{"formula": "CaPtSiGe2", "sg": "I4mm", "case": "(110) biaxial strain, ε = -1.2%", "xc": "r2SCAN", "frequency of the lowest Γ-point optical mode (negative values denote imaginary frequencies) [1/cm]": 103.4}
{"formula": "Cd3HgTe4", "sg": "R3m", "case": "uniaxial strain ε = +1.5% along [1-100]", "xc": "PET-OMat-S (machine-learned potential)", "frequency of the lowest Γ-point optical mode (negative values denote imaginary frequencies) [1/cm]": 19.93}
{"formula": "AuPbBi", "sg": "P3m1", "xc": "HSE06", "remark": "doubtful: it relaxed to a cell whose proportions differ from the given one's by over 8%", "frequency of the lowest Γ-point optical mode (negative values denote imaginary frequencies) [1/cm]": 63.43}
{"formula": "Ca2AuN", "sg": "R-3m", "xc": "PBEsol", "frequency of the lowest Γ-point optical mode (negative values denote imaginary frequencies) [1/cm]": 76.10}
{"formula": "LiNbO3-type ZnTiO3", "sg": "R3c", "case": "+3% biaxial strain in the (0001) plane", "xc": "PBEsol", "frequency of the lowest Γ-point optical mode (negative values denote imaginary frequencies) [1/cm]": 110.3, "average ε∞": 6.241, "orientationally averaged refractive index in the long-wavelength limit": 2.498, "double refraction (ne − no)": -0.232}
{"formula": "ZnIn2SnAs4", "sg": "I-42m", "xc": "r2SCAN", "frequency of the lowest Γ-point optical mode (negative values denote imaginary frequencies) [1/cm]": 58.98}
{"formula": "Mg2SnS3O", "sg": "Cm", "case": "sheared by +3.6% between the [001] and [010] axes", "xc": "PBEsol", "frequency of the lowest Γ-point optical mode (negative values denote imaginary frequencies) [1/cm]": 73.46}
{"formula": "Na2AlGaS4", "sg": "I-4", "xc": "r²SCAN+D3(BJ)", "frequency of the lowest Γ-point optical mode (negative values denote imaginary frequencies) [1/cm]": 95.07, "average ε∞": 4.072, "orientationally averaged refractive index in the long-wavelength limit": 2.018, "double refraction (ne − no)": -0.009}
{"formula": "Mn6N", "sg": "P-31m", "case": "-0.8% biaxial strain in the (0001) plane", "xc": "r2SCAN", "frequency of the lowest Γ-point optical mode (negative values denote imaginary frequencies) [1/cm]": 182.6}
{"formula": "Ta2WMo", "sg": "P4mm", "xc": "PET-MAD-S 1.6 (machine-learned potential)", "frequency of the lowest Γ-point optical mode (negative values denote imaginary frequencies) [1/cm]": 108.3}
{"formula": "BaHgSbH", "sg": "P4/nmm", "xc": "r2SCAN", "frequency of the lowest Γ-point optical mode (negative values denote imaginary frequencies) [1/cm]": 37.40}
{"formula": "TlInCl3", "sg": "R3", "case": "(0001) biaxial strain, ε = +1.5%", "xc": "PBEsol", "frequency of the lowest Γ-point optical mode (negative values denote imaginary frequencies) [1/cm]": 30.26, "average ε∞": 4.253, "orientationally averaged refractive index in the long-wavelength limit": 2.062}
{"formula": "MgZrIrIn", "sg": "F-43m", "case": "+3% biaxial (001) strain at constant perpendicular cell length", "xc": "r2SCAN", "frequency of the lowest Γ-point optical mode (negative values denote imaginary frequencies) [1/cm]": 105.6}
{"formula": "AuAgCu", "sg": "Imm2", "xc": "HSE06", "frequency of the lowest Γ-point optical mode (negative values denote imaginary frequencies) [1/cm]": 88.25}
{"formula": "Cs4AuCuAs2", "sg": "C2/m", "case": "uniaxial strain ε = -0.75% along [100]", "xc": "PBEsol", "frequency of the lowest Γ-point optical mode (negative values denote imaginary frequencies) [1/cm]": 35.47}
{"formula": "Ta4NiCo", "sg": "I422", "xc": "r2SCAN", "frequency of the lowest Γ-point optical mode (negative values denote imaginary frequencies) [1/cm]": 66.90}
{"formula": "scandium monotelluride (ScTe)", "sg": "P63/mmc", "case": "P = 1.5 GPa", "xc": "PET-OMat-S (machine-learned potential)", "frequency of the lowest Γ-point optical mode (negative values denote imaginary frequencies) [1/cm]": 74.69}
{"formula": "RbKCaH4", "sg": "I4mm", "xc": "r2SCAN", "frequency of the lowest Γ-point optical mode (negative values denote imaginary frequencies) [1/cm]": 67.15, "average ε∞": 2.761, "orientationally averaged refractive index in the long-wavelength limit": 1.662, "double refraction (ne − no)": -0.013}
{"formula": "AlGaN2", "sg": "R3m", "case": "+1.6% biaxial (0001) strain at constant perpendicular cell length", "xc": "PBEsol", "frequency of the lowest Γ-point optical mode (negative values denote imaginary frequencies) [1/cm]": 114.2, "average ε∞": 5.346, "orientationally averaged refractive index in the long-wavelength limit": 2.312, "double refraction (ne − no)": -0.028, "expt.": "Al0.5Ga0.5N (alloy, P63mc): electronic permittivity 4.4 (film, in the basal plane, infrared ellipsometry)"}
{"formula": "In5GaAs2Sb4", "sg": "C2", "case": "+3% biaxial strain in the (001) plane", "xc": "r2SCAN", "frequency of the lowest Γ-point optical mode (negative values denote imaginary frequencies) [1/cm]": 45.09}
{"formula": "Li2PtS2", "sg": "Cmc21", "xc": "PBEsol", "frequency of the lowest Γ-point optical mode (negative values denote imaginary frequencies) [1/cm]": 31.40, "average ε∞": 8.892, "orientationally averaged refractive index in the long-wavelength limit": 2.982}
{"formula": "Ir5Cd", "sg": "P4/mmm", "xc": "PET-OMat-S (machine-learned potential)", "frequency of the lowest Γ-point optical mode (negative values denote imaginary frequencies) [1/cm]": 61.89}
{"formula": "AlB3N4", "sg": "P-4m2", "case": "P = 3 GPa", "xc": "PBEsol", "frequency of the lowest Γ-point optical mode (negative values denote imaginary frequencies) [1/cm]": 278.8, "directionally averaged lattice thermal conductivity κL at 300 K [W/mK]": 243.9, "lattice thermal conductivity κ⊥ (normal to c) at 300 K [W/mK]": 287.4, "c-axis lattice thermal conductivity at 300 K [W/mK]": 157.0, "lattice thermal conductivity (κxx + κyy + κzz)/3 at 300 K with one isotope per element [W/mK]": 271.1}
{"formula": "SrRh2P2", "sg": "I4/mmm", "case": "in the unit cell of BaRh2P2", "xc": "LDA", "frequency of the lowest Γ-point optical mode (negative values denote imaginary frequencies) [1/cm]": 71.48}